Computed values

Crystal; Symmetry; System; Functional; Remark; Result; observed
Sr2HfPbO6; P4/mmm; -; DFT (PBEsol); -; conduction-band effective mass 0.20 m_e; -
WCr3O8; Cmmm; +0.8% biaxial strain in the (001) plane; DFT (PBEsol); -; "lattice parameter along the a axis 6.383 Å; unit-cell edge length b 6.521 Å; cell parameter along the c axis 5.816 Å; ρ 6.418 g cm⁻³; average nearest-neighbour interatomic distance 1.916 Å; distance from chromium to the closest atom in its first coordination shell 1.898 Å"; -
Bi4As; I4/mmm; -; MACE-MPA-0 (machine-learned potential); doubtful: it relaxed to a cell whose proportions differ from the given one's by over 8%; "G_Hill 8.72 GPa; Hill-averaged Young's modulus 24.40 GPa; elastic tensor component C11 42.57 GPa; elastic tensor component C12 35.24 GPa; elastic tensor component C13 41.75 GPa; elastic tensor component C33 55.40 GPa"; -
SiGa; F-43m; -; SCAN; doubtful: it includes the strain energy of another functional's geometry; ΔH_f 0.37 eV per atom; -
Ba2InSbSe5; Cmc21; -; SCAN; -; computed VBM–CBM gap 1.03 eV; band gap 1.92 eV (powder)
CaZrRh2In10; Pmmm; -; optB88-vdW; -; atomic volume 23.2 Å³ per atom; -
Nb2Si; P-3m1; -; PET-OMat-S (machine-learned potential); -; ΔH_f -0.06 eV per atom; -
Mg2SSe; P3m1; +2% uniaxial strain along [0001]; DFT (PBEsol); -; "wavenumber of the lowest-lying optical phonon at the Brillouin zone centre (negative if imaginary) 68.07 cm^-1; direction-averaged optical dielectric constant 4.434"; -